Computed values

formula	space group	case	method	remark	result	observed
Ta2Ca2O7	Imma	(130) face	DFT-r2SCAN	perhaps lowered by a distortion	surface energy γ 1.34 J m-2	-
ordered Hf0.5Ti0.5O2	I4_1/amd	-	DFT-r2SCAN	-	bulk modulus K 212 GPa	Hf0.5Ti0.5O2 (columbite-type (alpha-PbO2), disordered cations, Pbcn): bulk modulus = 147 GPa (ceramic, 300 K, high-pressure x-ray diffraction)
HfZrO4	P21	-	DFT-HSE06	-	calculated Eg 5.71 eV	-
AlIrSi6	R-3m	-	DFT-r2SCAN	-	bulk modulus K 101 GPa	-